PBEsol gives AlCuInNi (I4/mmm, No. 139) a DOS within ~0.4 eV of E<sub>F</sub> of 0.258 states/eV per atom. PET-OMAD-S (machine-learned potential) predicts that ZrTiSi2 (Pmn21) has an average volume per atom of 16 Å3/atom. PBEsol predicts that wurtzite zinc telluride (P6<sub>3</sub>mc, No. 186) has an average volume per atom of 28 Å3/atom. As measured, it has a volume of 27.59 Å³/atom (diffraction). PBE predicts that Mg4S3Te (Amm2) has a D<sub>calc</sub> of 2.603 g/cm3, a mean nearest-neighbour (NN) spacing of 2.509 Å, a lattice parameter a of 4.170 Å, a lattice parameter b of 8.361 Å, a length of lattice vector c of 11.75 Å and an average distance from Mg to its 4 nearest neighbors of 2.557 Å. PBE predicts that the (11-20) face of ordered CdS<sub>0.8</sub>Se<sub>0.2</sub> (R3m, No. 160) (d<sub>slab</sub> = 4.2 Å) has a calculated bandgap of 2.0 eV. PBEsol predicts that the (100) face of GeSiTaTi (Pmmn, No. 59) (d<sub>slab</sub> = 7.2 Å) has a work function Φ of 4.1 eV. r2SCAN predicts that a freestanding sheet of SSe<sub>5</sub>Ti<sub>3</sub> has an enthalpy of formation of -1.2 eV atom⁻¹. r²SCAN+D3(BJ) predicts that a freestanding sheet of ordered GaTe<sub>0.5</sub>Se<sub>0.5</sub> (R3m, No. 160) (3 layers thick) (remark: doubtful) has a conduction band minimum below the vacuum level of 3.7 eV. PBE predicts that gallium incorporated on the silicon sublattice (GaSi) (site 1 of 4) in Pt<sub>3</sub>Si<sub>4</sub>Ti (Pm, No. 6) (1 in every 16 substituted) has a substitution energy of 0.0 eV. PBE predicts that ordered InAl<sub>0.5</sub>Ga<sub>0.5</sub>O<sub>3</sub> (Pm, No. 6) has an effective mass of electrons of 0.22 mₑ. PW91 gives a (11-20) film of MgAl2 (about 7 Å thick ({110} on the underlying cubic axes), with Sn for the outermost Al) a work function Φ of 3.6 eV. r2SCAN gives bismuth incorporated on the zirconium sublattice (BiZr) in ordered Zr<sub>0.25</sub>Ti<sub>0.75</sub>N (Cmmm, No. 65) (1 in every 4 substituted) (remark: doubtful: it includes the strain energy of another functional's geometry) a substitution energy of 8.8 eV. r2SCAN predicts that titanium incorporated on the indium sublattice (TiIn) in wurtzite indium mononitride (P6<sub>3</sub>mc, No. 186) (1 in every 18 substituted) has a substitution energy of -3.1 eV. r²SCAN+D3(BJ) gives a sheet of InAlS3 (Cm) (1 layer) (remark: doubtful) a conduction band minimum below the vacuum level of 5.2 eV. PBEsol predicts that antimony incorporated on the magnesium sublattice (SbMg) in Mg<sub>2</sub>O<sub>3</sub>Zn (P-3m1, No. 164) (in-plane biaxial strain of +1.2%, (0001) orientation (pseudocubic {111}), 1-in-8 substitution) has a substitution energy of 7.9 eV. LDA predicts that a neutral In vacancy (4-fold site) in InGaO3 (Cm) (30-atom cell, from the pure elements) (remark: doubtful: it includes the strain energy of another functional's geometry) has an energy of formation of 8.8 eV. PBEsol predicts that the (010) surface of In2AsSb (Cm) (8.5 Å film) has a work function Φ of 4.4 eV. PET-OMat-S (machine-learned potential) predicts that the (11-20) surface of GeSiCSn (P3m1) (7.4 Å film) has a specific surface energy of 0.8 J m⁻². PBEsol gives Cr<sub>2</sub>Si<sub>6</sub>W (C222, No. 21) an average volume per atom of 12 Å3/atom. HSE06@PBE predicts that the (0001) face of corundum-type gallium sesquioxide (d<sub>slab</sub> = 6.8 Å) has a calculated bandgap of 4.5 eV. When bulk Ga2O3 (α, corundum, R-3c) is measured, the band gap is 5.1 eV. LDA predicts that the (001) surface of Sc2InN3 (Immm) (4.8 Å film) (remark: doubtful: it includes the strain energy of another functional's geometry) has a specific surface energy of 3.4 J m⁻². PBE predicts that PdSe2 (Pa-3) has an average volume per atom of 21 Å3/atom. In the lab, PdSe2 (Pbca) shows a volume of 21.20 Å³/atom (diffraction). PBE gives a freestanding sheet of SSeW (P-3m1, No. 164) (thickness 1 layer) (remark: doubtful) an E<sub>vac</sub> − E<sub>VBM</sub> of 5.7 eV. PBEsol gives the (010) face of HfPtSi (Pnma, No. 62) (d<sub>slab</sub> = 3.9 Å) a mean nearest-neighbour (NN) spacing of 2.537 Å, a slab thickness between the outermost nuclei of 2.487 Å and a separation of the closest pair of atoms of 2.466 Å.